DFT results

Ta<sub>6</sub>Al<sub>7</sub> in R-3m, #166, -3% uniaxial strain along [11-20] by PET-OMat-S (machine-learned potential) → E(ε) − E(0) 11.81 meV/atom, tension-positive uniaxial stress -7.975 GPa
trinickel diselenide in Cmcm, #63 by PBEsol → atomic volume 13.4 Å³/atom [observed: Ni3Se2 (R32): volume 15.22 Å³/atom (diffraction)]
LaY3Co2In2 in Cm, -1% biaxial strain in the (001) plane by WC → N(E) within ~0.2 eV of E<sub>F</sub> 0.762 states/eV per atom
W<sub>3</sub>Se<sub>4</sub>STe in Cm, #8, at 1 GPa by GFN1-xTB (tight binding) → calculated band gap 0.95 eV
C<sub>10</sub>H<sub>4</sub>Cl<sub>2</sub>N<sub>4</sub>Te<sub>4</sub> in P2<sub>1</sub>/c, #14 by r2SCAN+D3(BJ) → electron effective mass 0.55 m0
Zr<sub>5</sub>Mo<sub>2</sub> in I4/mmm, #139 by HSE06 → E<sub>form</sub> 0.06 eV per atom
HfCoSi in Pnma by PBEsol → atomic volume 14.0 Å³/atom
C<sub>4</sub>H<sub>10</sub>Se in P1, #1 by DD-r2SCANH → calculated band gap 6.43 eV
calcium peroxide in I4/mmm, #139 by LDA → E<sub>form</sub> -2.19 eV per atom [observed: formation enthalpy -659.4 kJ/mol, or -2.278 eV/atom (298 K)]
Pb<sub>2</sub>CdSnTe<sub>4</sub> in Imma, #74, Imma order with 46% unlike pairs by BEEF-vdW (remark: doubtful) → N(E) within ~0.4 eV of E<sub>F</sub> 0.150 states/eV per atom
Hf<sub>4</sub>N in Cmce, #64, at 5 GPa by r2SCAN → calculated band gap 0.00 eV
Ag2SnSbTe4 in P2/m by LDA (VWN) → N(E) within ~0.2 eV of E<sub>F</sub> 0.286 states/eV per atom
Cu<sub>2</sub>HgGeSTe<sub>3</sub> in Cm, #8 by MACE-MPA-0 (machine-learned potential) → lowest zone-centre optic mode frequency (negative when imaginary) 30.35 cm-1
K2MgCl2I2 in I4/mmm, at 1.5 GPa by QSGW → calculated minimum vertical band gap 7.030 eV, median optical excitation energy 11.46 eV
Mo2STe3 in P3m1, +2% biaxial strain in the (0001) plane by rev-vdW-DF2 → atomic volume 24.1 Å³/atom
lead orthogermanate in I4/mmm, #139 by PBEsol → median optical excitation energy 5.704 eV
ScZrP<sub>2</sub> in R-3m, #166 by r2SCAN → N(E) within ~0.2 eV of E<sub>F</sub> 0.374 states/eV per atom, mean Fermi speed 6.398 10⁵ m/s
Mg<sub>2</sub>GdAu in I4/mmm, #139 by PBEsol → atomic volume 20.3 Å³/atom
Rb2CuAgHfTe4 in C222, at 3 GPa by PBEsol → atomic volume 28.9 Å³/atom
Pb4SSe3 in R-3m, on the lattice of Ba4SSe3 by revPBE0 → calculated minimum vertical band gap 2.025 eV
Sr<sub>2</sub>TiNbO<sub>6</sub> in I4/m, #87 by vdW-DF2 → E<sub>form</sub> -3.44 eV per atom
Cd<sub>5</sub>ZnSSe<sub>5</sub> in P3m1, #156 by Stillinger-Weber (force field) (remark: without LO-TO splitting) → highest Γ-point phonon frequency 398 cm-1
MgCd<sub>2</sub>Se<sub>3</sub> in P3m1, #156, on the lattice of MgCd2S3 by r2SCAN → electron effective mass 0.15 m0
vanadium digermanide in I4/mmm, #139 by HSE06 → Debye temperature from elastic constants 536.8 K
Pt<sub>3</sub>Ag<sub>5</sub> in Cmmm, #65, +4.5% shear strain between [100] and [010] by HSE06 → calculated band gap 0.00 eV
PdCu in R-3m, at 3 GPa by r2SCAN → atomic volume 13.2 Å³/atom [observed: PdCu (Pm-3m) at ambient pressure: volume 13.34 Å³/atom (diffraction)]
W<sub>2</sub>Ir<sub>4</sub>CuNi in P4/nmm, #129, +1.5% biaxial strain in the (001) plane by r2SCAN → (001) out-of-plane strain -1.672 %
Ga2B4N5P in P3m1 by rVV10 → E<sub>form</sub> 0.09 eV per atom
KRbSe<sub>2</sub>O<sub>8</sub>F<sub>2</sub> in P1, #1, -2% biaxial strain in the (010) plane by PBEsol → calculated band gap 3.02 eV
K<sub>2</sub>BiSbO<sub>4</sub> in C2, #5 by r2SCAN → total (electronic + ionic) dielectric constant 11.4
Sc<sub>3</sub>GaO<sub>6</sub> in R3, #146 by r2SCAN → atomic volume 11.2 Å³/atom
Ga3AlTeSe3 in P3m1, +1.5% biaxial strain in the (0001) plane by LDA → calculated band gap 0.21 eV